Experiment gives unstrained ZnS (sphalerite, F-43m) a band gap of 3.6 eV (at Γ). According to AM05, zinc-blende ZnS (+1% uniaxial strain along [111]) has a calculated Eg of 2.37 eV.
At the r²SCAN level, YAlN2 [P3m1] (+3% biaxial strain in the (0001) plane) shows a calculated Eg of 2.04 eV.
As measured, AlAgS2 (I-42d) has a band gap of 3.13 eV (chalcopyrite). According to GGA-PBE, chalcopyrite AlAgS₂ has a calculated Eg of 1.86 eV.
When unstrained BN (hexagonal, P63/mmc) is measured, the band gap is 6.4 eV (approximate). At the GW (G0W0 from PBE) level, wurtzite BN (-2.4% biaxial strain in the (10-10) plane) shows a calculated Eg of 6.61 eV.
Experiment gives unstrained YSe (Fm-3m) a band gap of 0 eV (a metal, no gap). At the GGA-PBE level, B1 YSe (-2% biaxial strain in the (001) plane) shows a calculated Eg of 0.00 eV.
As measured, unstrained ZrN (Fm-3m) has a band gap of 0 eV (a metal, no gap). At the GGA-PBEsol level, rock-salt ZrN [Fm-3m] (+1.2% biaxial strain in the (001) plane) shows a calculated Eg of 0.00 eV.
According to DFT-LDA, RuMoCu₂ [P4/mmm, tetragonal] (on the lattice of Ti2MoRu) has a calculated Eg of 0.00 eV.
According to GGA-PBEsol, Al₃NP₂ [P3m1, trigonal] (-0.8% biaxial strain in the (11-20) plane) (remark: doubtful: the gap is so narrow that the bands may be crossed or inverted) has a calculated Eg of 0.02 eV.
According to PBE0@PBE, MgBaS₂ [P4/mmm, tetragonal] has a calculated Eg of 2.46 eV.
According to HSEsol, AlBP₂ [P4̄m2, tetragonal] (at 15 GPa) has a calculated Eg of 0.80 eV.
At the GGA-PBEsol level, Al₃Cu [Pm3̄m, cubic] shows a calculated Eg of 0.00 eV.
When unstrained SnTe (Fm-3m) is measured, the band gap is 0.2 eV. According to r²SCAN, SnTe [R3̄m, rhombohedral] (on the lattice of GeTe) has a calculated Eg of 0.00 eV.
As measured, unstrained SiC (2H, P63mc) has a band gap of 3.3 eV (indirect). At the PBE0@PBE level, 2H-SiC [P63mc] (-1.2% uniaxial strain along [0001]) shows a calculated Eg of 3.90 eV.
Experiment gives unstrained NbB2 (AlB2 type, P6/mmm) a band gap of 0 eV (a metal, no gap). According to GGA-PBEsol, AlB2-type NbB₂ (-1% uniaxial strain along [11-20]) has a calculated Eg of 0.00 eV.
As measured, CdSe (F-43m) has a band gap of 1.7 eV (sphalerite, 300 K, direct). At the GW (G0W0 from PBEsol) level, zinc-blende CdSe shows a calculated Eg of 1.21 eV.
Measurements on Si (adamantine, Fd-3m) at ambient pressure find a band gap of 1.12 eV (300 K). At the GW (G0W0 from PBE) level, c-Si (at 1.5 GPa) shows a calculated Eg of 1.04 eV.